{"formula": "ordered SnS0.5Se1.5", "sg": "P-3m1, no. 164", "case": "1 GPa", "xc": "PBE+D3(BJ)", "mean atomic volume [Å³/atom]": 23.9}
{"formula": "CuPt-ordered InP0.5As0.5", "case": "ε_biax = +2% in the (0001) plane", "xc": "DFT-PBE", "lowest zone-centre optic mode frequency (negative when imaginary) [cm-1]": 47.71}
{"formula": "Bi2CrS2Te2", "case": "two-dimensional structure", "xc": "PW91", "remark": "doubtful", "work function φ [eV]": 4.16}
{"formula": "Ge7Si4Sn3", "sg": "R3m, no. 160", "case": "ε_biax = +1.6% in the (0001) plane", "xc": "GFN1-xTB (tight binding)", "mean atomic volume [Å³/atom]": 25.8}
{"formula": "Ga4Al2P5As", "sg": "Cm", "case": "+2% biaxial strain in the (001) plane", "xc": "GFN1-xTB (tight binding)", "E_strain [meV atom⁻¹]": 6.359, "mean in-plane stress σ∥ (positive = tensile) [GPa]": 2.247}
{"formula": "ordered AlP0.75As0.25", "sg": "Pmm2, no. 25", "xc": "DFT (r2SCAN)", "remark": "doubtful", "directional harmonic mean hole mass ⟨1/mh*⟩⁻¹ [m_e]": 0.349}
{"formula": "BFN", "sg": "P4/mmm, no. 123", "case": "ε_biax = +3% in the (001) plane", "xc": "PET-OMat-S (machine-learned potential)", "remark": "not the ground state", "E_strain [meV atom⁻¹]": 20.53, "mean in-plane stress σ∥ (positive = tensile) [GPa]": 7.506}
{"formula": "ordered Mg0.75Cd0.25F2", "sg": "C2/m, no. 12", "case": "fixed Mg3ZnF8 cell", "xc": "hybrid DFT (HSE06)", "calculated electronic band gap [eV]": 7.73}
{"formula": "Pt2TaSi", "sg": "Pmc21", "xc": "DFT-PBE", "D(E) averaged from about 0.2 eV below to about 0.2 eV above EF [states/eV per atom]": 0.487}
{"formula": "O6PbSr2Ti", "sg": "P4/mmm, no. 123", "xc": "DFT-PBEsol", "unit cell dimension a [angstrom]": 4.073, "c-axis lattice parameter [angstrom]": 8.103, "D_calc [g/cm^3]": 6.501, "avg. NN distance rNN [angstrom]": 2.141, "shortest interatomic distance involving Pb [angstrom]": 2.037}
{"formula": "sodium peroxide", "sg": "Immm, no. 71", "xc": "DFT-PBEsol", "directional harmonic mean hole mass ⟨1/mh*⟩⁻¹ [m_e]": 2.834}
{"formula": "InScSe3", "sg": "P6_3/mmc, no. 194", "xc": "SevenNet-0 (machine-learned potential)", "bulk elastic modulus [GPa]": 55}
{"formula": "ordered Cd0.5Zn0.5WO4", "sg": "P2, no. 3", "case": "ε_biax = -1.5% in the (010) plane", "xc": "DFT-PBEsol", "first-shell Zn bond distance (max.) [angstrom]": 2.334, "strain component in the direction normal to (010) [%]": 1.894}
{"formula": "FeNi", "sg": "P-6m2, no. 187", "xc": "MACE-MPA-0 (machine-learned potential)", "mean atomic volume [Å³/atom]": 11.4, "experiment": "FeNi (P4/mmm): volume = 11.49 Å³/atom (diffraction)"}
{"formula": "O6RbW2", "sg": "Fm-3m, no. 225", "xc": "PET-OMAD-S (machine-learned potential)", "Voigt–Reuss–Hill shear modulus [GPa]": 134.1, "polycrystalline Young's modulus (Hill) [GPa]": 334.7, "elastic stiffness c11 [GPa]": 514.9, "elastic stiffness c12 [GPa]": 74.87, "elastic stiffness c44 [GPa]": 95.13, "ν (Hill average)": 0.248}
{"formula": "ThCr2Si2-type Ir2LuSi2", "xc": "DFT-PBEsol", "D(E) averaged from about 0.2 eV below to about 0.2 eV above EF [states/eV per atom]": 0.326, "unscreened plasma energy averaged over polarisation directions [eV]": 4.554, "intraband plasma energy for polarisation parallel to the basal plane [eV]": 3.970, "intraband plasma energy for polarisation parallel to the c axis [eV]": 5.540, "direction-averaged resistivity scaling figure of merit (ρ0λ) [10⁻¹⁶ Ω m²]": 15.86, "product of resistivity and electron mean free path in the ab plane [10⁻¹⁶ Ω m²]": 19.94}
{"formula": "Li2AgPd", "sg": "Fm-3m", "xc": "DFT (r2SCAN)", "D(E) averaged from about 0.2 eV below to about 0.2 eV above EF [states/eV per atom]": 0.228}
{"formula": "ordered Sn0.2Si0.8C", "sg": "I-4m2, no. 119", "xc": "GFN1-xTB (tight binding)", "mean atomic volume [Å³/atom]": 11.7}
{"formula": "FePd3", "sg": "C2/m, no. 12", "xc": "PET-OMat-S (machine-learned potential)", "remark": "without LO-TO splitting", "highest-frequency Γ mode without LO–TO splitting [cm-1]": 241}
{"formula": "CoCu3", "sg": "Cmmm, no. 65", "case": "uniaxially strained by +1% along [100]", "xc": "DFT-PBEsol", "mean atomic volume [Å³/atom]": 11.2}
{"formula": "S2SeZn3", "sg": "Cm, no. 8", "case": "uniaxially strained by -1.6% along [100]", "xc": "PET-MAD-S 1.6 (machine-learned potential)", "mean atomic volume [Å³/atom]": 20.5}
{"formula": "C2GeO6", "sg": "C222, no. 21", "xc": "DFT-PBE", "electron effective mass [m_e]": 0.72}
{"formula": "As2AuGaZn", "sg": "P2/m, no. 10", "xc": "DFT (LDA)", "ΔHf [eV/atom]": 0.11}
{"formula": "Al5As5In2Sb2", "sg": "R3m, no. 160", "xc": "r2SCAN+SOC", "mean atomic volume [Å³/atom]": 26.1}
{"formula": "CdPb5S6", "sg": "Cmm2", "case": "on the lattice of CdSn5S6", "xc": "HSE06@PBE", "calculated Eg (direct) [eV]": 0.878}
{"formula": "WO3", "sg": "Pm-3m", "case": "+1% biaxial strain in the (001) plane", "xc": "GW (G0W0@PBE)", "calculated electronic band gap [eV]": 0.97, "experiment": "WO3 (P21/c): band gap = 2.7 eV (n-type)"}
{"formula": "2H-gold", "xc": "EAM (force field)", "mean atomic volume [Å³/atom]": 17.0, "experiment": "volume = 17.77 Å³/atom (diffraction)"}
{"formula": "Ni2RuSi6", "sg": "P-3m1, no. 164", "case": "applied [11-20]–[1-100] shear of +1.5%", "xc": "PET-OMat-S (machine-learned potential)", "E_strain [meV atom⁻¹]": 0.283, "stress in shear [GPa]": 0.434}
{"formula": "ferrous bromide", "case": "two-dimensional structure", "xc": "DFT-PBEsol", "D(E) averaged from about 0.2 eV below to about 0.2 eV above EF [states/eV per atom]": 0.837, "near-EF spin polarization [%]": -100, "maximum local spin moment [μ_B]": 3.368}
{"formula": "ordered Sn0.25Si0.25Ge0.5", "sg": "Pmm2, no. 25", "xc": "DFT (LDA)", "ΔHf [eV/atom]": 0.08}
{"formula": "N6NbTi5", "sg": "P-3m1, no. 164", "case": "uniaxially strained by +2.25% along [1-100]", "xc": "DFT (r2SCAN)", "mean atomic volume [Å³/atom]": 9.8}
{"formula": "Pb4S2SeTe", "sg": "Cmmm", "case": "+1% uniaxial strain along [010]", "xc": "DFT-PBEsol", "E_strain [meV atom⁻¹]": 1.108, "uniaxial stress (+ tensile, − compressive) [GPa]": 1.268}